First-principles data

Crystal & Space group & observed & Method & Remark & Formation energy per atom [eV per atom] \\
\hline
Li2TaSbO6 & R-3 & - & MACE-MPA-0+D3(BJ) (machine-learned potential) & - & -2.41 \\
Al5P2As3 & I-4m2 & - & PBEsol & - & -0.48 \\
Mg5Zn2Se7 & Immm & - & LDA & - & -0.97 \\
hafnium(III) nitride & P63/mmc & HfN (B1, Fm-3m): formation enthalpy = -88.2 kcal/mol (298 K) & PBEsol & - & -1.92 \\
Pd6Pt2GeSi7 & Pm & - & PET-MAD-S 1.6 (machine-learned potential) & - & -0.55 \\
Bi3Se4 & R-3m & formation enthalpy = -204.5 kJ/mol (powder, 298 K, EMF of concentration cells) & PET-OMat-S (machine-learned potential) & doubtful: it includes the strain energy of another functional's geometry & -0.29 \\
ThRu2Ge2 & I4/mmm & - & r2SCAN+rVV10 & - & -0.75 \\
cadmium dichloride & R-3m & formation enthalpy = -391 kJ/mol (298 K, thermochemical tables) & LDA & - & -1.32 \\
Na4ScNbN4 & P2/m & - & PBEsol & - & -0.64 \\
MgCdZn2O4 & Amm2 & - & PBE & - & -1.57 \\
tantalum(III) nitride & P-62m & TaN (phase not stated): formation enthalpy = -58.2 kcal/mol (298 K) & PBE & - & -1.18 \\
LuTaO4 & I41/amd & - & PBE & - & -3.17 \\